DFT results

vdW-DF-cx run on Heusler Fe2MnSi finished: total magnetic moment per atom = 0.75 Bohr magnetons per atom [observed: saturation moment per atom = 0.525 μB (magnetization)]
GGA-PBEsol run on cubic CoIrMnSi [F-43m, no. 216], pressure: 12 GPa finished: total magnetic moment per atom = 1.25 Bohr magnetons per atom
DFT-LDA run on rhombohedral ordered CrTe1.25Se0.75 [R3, no. 146] finished: total magnetic moment per atom = 0.85 Bohr magnetons per atom
LDA+U run on EuZn [P4/mmm] finished: total magnetic moment per atom = 0.00 Bohr magnetons per atom
GGA-PBEsol run on monoclinic MoMn5 [C2/m, no. 12] finished: total magnetic moment per atom = 0.78 Bohr magnetons per atom
SCAN run on cubic Fe3V [Pm-3m, no. 221], uniaxial strain ∥ [111]: +0.5% (remark: doubtful) finished: total magnetic moment per atom = 1.19 Bohr magnetons per atom
r2SCAN meta-GGA run on cubic Ir7Fe [Fm-3m, no. 225], pressure: 5 GPa (remark: not the ground state) finished: total magnetic moment per atom = 0.56 Bohr magnetons per atom
r2SCAN+rVV10 run on monoclinic Cr2TaS6 [C2/m, no. 12] finished: total magnetic moment per atom = 0.57 Bohr magnetons per atom